Q: What does r²SCAN+rVV10 give for RbSc5Te8 [C2/m]?
A: The calculated band gap E_g is 0.59 eV.

Q: What does DFT-HSE06 give for CdSb2O6 [P-31m]?
A: The calculated band gap E_g is 3.63 eV.
As measured, CdSb2O6 (P-31m) has an optical gap of 3.48 eV (at an unstated temperature, from a diffuse-reflectance Tauc plot, on a powder).

Task: estimate the DFT-r2SCAN result for chalcopyrite ZnGeP2 [I-42d].
Answer: calculated band gap E_g 1.44 eV
In the lab, it shows a band gap of 2.0 eV (single crystal, absorption edge and electroreflectance).

Q: What does DFT-HSE06 give for InGeSe3 [P-31m]?
A: The calculated band gap E_g is 1.52 eV.

Task: estimate the r²SCAN+rVV10 result for Nb6MoRu [R-3m].
Answer: calculated band gap E_g 0.00 eV

Q: What does r²SCAN+rVV10 give for RbClO4 [Pnma]?
A: The calculated band gap E_g is 6.64 eV.

Task: estimate the r²SCAN+U result for Sc3GaO6 [Ia-3].
Answer: calculated band gap E_g 3.29 eV

Task: estimate the DD-r²SCANH with spin-orbit coupling result for thoreaulite (SnTa2O6).
Answer: calculated band gap E_g 3.42 eV

Task: estimate the DFT-r2SCAN result for ScMgTl [P63/mmc].
Answer: calculated band gap E_g 0.00 eV

Q: What does DD-r²SCANH with spin-orbit coupling give for KU2P3O14 [Pbcn]?
A: The calculated band gap E_g is 6.81 eV.

Task: estimate the DFT-HSE06 result for BaSCl [Immm].
Answer: calculated band gap E_g 3.43 eV

Task: estimate the r²SCAN+rVV10 result for Ruddlesden–Popper Dy2Ti2O5S2 (remark: 4f levels left out).
Answer: calculated band gap E_g 1.07 eV